formula & symmetry & system & theory & V/N [Å3/atom] & observed \\
\hline
cubic Ir$_3$CoTi$_4$Sb$_4$ & P$\bar{4}$3m & - & MACE-MPA-0 (machine-learned potential) & 19 & - \\
rhombohedral FeBr$_3$ & R$\bar{3}$ & -2.4% isotropic strain within the (0001) plane & rVV10 & 26 & - \\
monoclinic SnIn$_3$Ag$_3$Sb & Pm & -2.4% isotropic strain within the (010) plane & PET-OMAD-S (machine-learned potential) & 22 & - \\
Ru & - & - & DFT-PBEsol & 13 & volume = 13.55 Å³/atom (diffraction) \\
NaCu2 & Fd-3m & - & AM05 & 15 & - \\
PdAuSn4Sb4 & C222 & - & DFT-PBE & 27 & - \\
orthorhombic TaHfN$_2$ & Amm2 & under uniaxial strain of +3% in the [001] direction & PET-OMat-S (machine-learned potential) & 11 & - \\
trigonal ordered Si$_{0.5}$Ge$_{0.5}$ & P3m1 & - & DFT (LDA) & 21 & - \\
marshite (CuI) & - & -1% isotropic strain within the (111) plane & GFN1-xTB (tight binding) & 29 & unstrained CuI (F-43m): volume = 27.74 Å³/atom (diffraction) \\
trigonal Al$_3$Co$_2$Rh & P$\bar{3}$m1 & - & SevenNet-l3i5 (machine-learned potential) & 12 & - \\
monoclinic Hg$_2$CdS$_3$ & Cm & - & PBEsol+D3(BJ) & 24 & - \\
tetragonal Cu$_2$Ni$_2$Mn & I4/mmm & - & PET-OMat-S (machine-learned potential) & 12 & - \\
monoclinic Mo$_2$WN$_3$ & C2/m & - & LAK & 10 & - \\
tetragonal Cd$_2$ScAsO$_6$ & P4/mmm & - & PET-OMat-S (machine-learned potential) & 12 & - \\
orthorhombic Ni$_9$PtFeMn & Amm2 & +1.2% isotropic strain within the (001) plane & DFT-PBEsol & 11 & - \\
monoclinic Al$_{10}$Ga$_2$Mn$_2$Tc & Cm & - & DFT-PBE & 15 & - \\
zinc blende Sn$_{0.5}$Ge$_{0.5}$ & - & under an applied pressure of 4.5 GPa & PET-OMat-S (machine-learned potential) & 28 & - \\
orthorhombic ordered Zr$_{0.5}$Ti$_{0.5}$Si$_2$ & Amm2 & under uniaxial strain of -0.5% in the [010] direction & PET-OMAD-S (machine-learned potential) & 15 & - \\
tetragonal LaSi$_2$NbO$_8$ & I$\bar{4}$m2 & +2.4% isotropic strain within the (100) plane & DFT-PBEsol & 12 & - \\
MnFe2Co & Pmmm & - & MACE-MPA-0 (machine-learned potential) & 12 & - \\
trigonal ordered Ga$_{0.25}$Al$_{0.75}$N & P3m1 & under uniaxial strain of +1.6% in the [0001] direction & DFT-PBEsol & 11 & - \\
hexagonal Mn$_4$SiO$_7$ & P6$_3$ & - & PBE+U & 12 & - \\
rhombohedral NiCoLuO$_4$ & R3m & - & PET-OMat-S (machine-learned potential) & 12 & - \\
orthorhombic NiPdSi$_2$ & Pmn2$_1$ & - & DFT (LDA) & 13 & - \\
rhombohedral Al$_5$Ga$_2$P$_2$As$_5$ & R3m & under uniaxial strain of -3% in the [1$\bar{1}$00] direction & DFT-PBE & 22 & - \\
rhombohedral ordered CdSe$_{0.25}$Te$_{0.75}$ & R3m & - & Stillinger-Weber (force field) & 32 & - \\
10H-ZnS & - & +1% isotropic strain within the (0001) plane & Stillinger-Weber (force field) & 20 & unstrained ZnS (10-layer polytype, P63mc): volume = 19.76 Å³/atom (diffraction) \\
Li2VNbO6 & R3 & - & DFT-PBE & 10 & - \\
Ag & Fm-3m & - & SevenNet-0 (machine-learned potential) & 18 & volume = 17.05 Å³/atom (293 K, diffraction) \\
orthorhombic TaW$_3$Se$_4$Te$_4$ & Pmm2 & - & PBE+D3(BJ) & 22 & - \\
ZrTaWC3 & P-3m1 & P-3m1 order with 0% unlike pairs & PET-MAD-S 1.6 (machine-learned potential) & 11 & - \\
Li3Ni3TeO8 & R-3m & -1.6% biaxial strain in the (0001) plane & SevenNet-0 (machine-learned potential) & 10 & - \\